Computed values

According to LAK, strontium magnesium fluoride in P2_1 has a mean atomic volume of 13.2 Å³ per atom. When it is measured, the volume is 13.31 Å³/atom (298 K, diffraction).
According to PBEsol, at 300 K with vibrations, on the crystal relaxed again in that, antifluorite sodium sulfide in Fm-3m has a mean atomic volume of 23.5 Å³ per atom. Experimentally, Na2S (Fm-3m) has a volume of 23.39 Å³/atom (diffraction).
According to r2SCANh, L21 TiCo2Si has a mean atomic volume of 11.7 Å³ per atom.
At the vdW-DF2 level, CsTi3Bi5 in P6/mmm shows a mean atomic volume of 34.4 Å³ per atom.
According to PBE, monoclinic aluminum molybdate has a mean atomic volume of 15.9 Å³ per atom.
At the B3LYP level, Al5Co2 in P6_3/mmc shows a mean atomic volume of 13.7 Å³ per atom. In experiments on it, the volume is 13.67 Å³/atom (diffraction).
According to MS2, beryllium sulfate in I-4 has a mean atomic volume of 11.6 Å³ per atom. Experiment gives it a volume of 11.59 Å³/atom (diffraction).
According to rVV10, C15 Pt2Tm has a mean atomic volume of 19.2 Å³ per atom. Experiment gives Pt2Tm (Fd-3m) a volume of 17.97 Å³/atom (diffraction).
According to rev-vdW-DF2, 2H-MoSe2 in P63/mmc has a mean atomic volume of 20.5 Å³ per atom.
According to vdW-DF2, zinc blende ZnTe has a mean atomic volume of 32.2 Å³ per atom. In experiments on ZnTe (F-43m), the volume is 28.22 Å³/atom (diffraction).
According to vdW-DF3-opt2, cesium bismuth bromide perovskite has a mean atomic volume of 37.6 Å³ per atom. Measurements on Cs3Bi2Br9 (P-3m1) find a volume of 38.79 Å³/atom (diffraction).
According to PBE+D3, orthorhombic iron ditelluride has a mean atomic volume of 20.6 Å³ per atom. When FeTe2 (Pnnm) is measured, the volume is 21.44 Å³/atom (diffraction).
At the B3LYP level, C14 ScMn2 in P63/mmc shows a mean atomic volume of 18.7 Å³ per atom.
According to PBE+D3, Er-211 (Er211) has a mean atomic volume of 13.4 Å³ per atom. In the lab, it shows a volume of 13.53 Å³/atom (diffraction).
According to PBEsol, H-form phosphorus pentoxide has a mean atomic volume of 18.1 Å³ per atom. When it is measured, the volume is 14.59 Å³/atom (diffraction).
According to rev-vdW-DF2, Magnéli phase tetravanadium heptoxide has a mean atomic volume of 10.0 Å³ per atom. In experiments on it, the volume is 10.04 Å³/atom (diffraction).
According to RPBE, cesium triborate in P2_12_12_1 has a mean atomic volume of 15.6 Å³ per atom. In the lab, CsB3O5 (P212121) shows a volume of 13.49 Å³/atom (diffraction).
At the r2SCAN level, Pt2Gd in Fd-3m shows a mean atomic volume of 19.0 Å³ per atom. Measurements on Pt2Gd (Fd-3m) find a volume of 18.54 Å³/atom (diffraction).
At the BLYP level, 7M-calcium pyrotantalate shows a mean atomic volume of 13.6 Å³ per atom. In experiments on Ca2Ta2O7 (Fd-3m), the volume is 12.67 Å³/atom (diffraction).
At the r2SCANh level, SrHI3O9 in P2_1/c shows a mean atomic volume of 14.9 Å³ per atom.
At the optB88-vdW level, chalcopyrite copper aluminum diselenide shows a mean atomic volume of 22.2 Å³ per atom. In the lab, it shows a volume of 21.54 Å³/atom (diffraction).
At the optB88-vdW level, GaMnFe2 in Fm-3m shows a mean atomic volume of 11.4 Å³ per atom.
At the revPBE level, delta-cesium tin iodide shows a mean atomic volume of 52.3 Å³ per atom. In experiments on CsSnI3 (Pnma), the volume is 43.59 Å³/atom (300 K, diffraction).
According to r2SCAN, B2 CuY has a mean atomic volume of 20.8 Å³ per atom.